Calculated properties

Compound	Space group	Case	Functional	Atomic volume [Å³/atom]	observed
CsPt2B2	I4/mmm	-	r2SCAN+rVV10	20	-
TlSnCl3	Pnma	-	r2SCAN+rVV10	28	-
RbPaO3	Pm-3m	-	r²SCAN	17	-
Ni2Si	P-62m	ISPIN = 1	r²SCAN	11	Ni2Si (P63/mmc): volume 10.51 Å³/atom (diffraction)
BiICl2	C2/m	-	vdW-DF3-opt2	35	-
Hf3Te2	I4/mmm	-	r2SCAN+rVV10	25	-
LaLuTe3	Fddd	-	r2SCAN+rVV10	36	-
W2Os2Ir	Cmcm	-	r²SCAN	15	-
MgSnI4	P-31m	-	r2SCAN+rVV10	38	-
ThTa8Ru	P4/nmm	ISPIN = 1	r²SCAN	19	-
Na2Sn2O3	Pmc21	-	r²SCAN	18	-
chalcopyrite CuGaTe2	-	-	HSE06	28	-